DFT results

Li2Ag4P6O18·2H2O (space group No. 2) by DFT (r2SCAN) => computed direct gap Eg^dir 2.96 eV
Li2MnCl5 (space group No. 8) by hybrid DFT (HSE06) => computed direct gap Eg^dir 2.53 eV
LaWN3 (space group Pmc21) by hybrid DFT (HSE06) => computed direct gap Eg^dir 1.94 eV, computed Eg (with SOC) 1.15 eV, computed direct gap Eg,dir with spin-orbit coupling included 1.92 eV [expt.: LaWN3 (R3c): smallest direct gap = 2.2 eV (powder), band gap = 1.2 eV (powder)]
Nb2VS6 (space group C2/m) by hybrid DFT (HSE06) => computed direct gap Eg^dir 0.27 eV
Mg3SeS2 (space group No. 9) by hybrid DFT (HSE06) => computed direct gap Eg^dir 4.08 eV, computed Eg (with SOC) 4.03 eV
Nb4P2S21 (space group No. 5) by hybrid DFT (HSE06) => computed direct gap Eg^dir 2.17 eV, computed Eg (with SOC) 2.17 eV
CePu2N4 (space group Fd-3m) by hybrid DFT (HSE06) => computed direct gap Eg^dir 1.04 eV
C17H15ClO2 (space group No. 4) by hybrid DFT (HSE06) => computed direct gap Eg^dir 2.72 eV, computed Eg (with SOC) 2.72 eV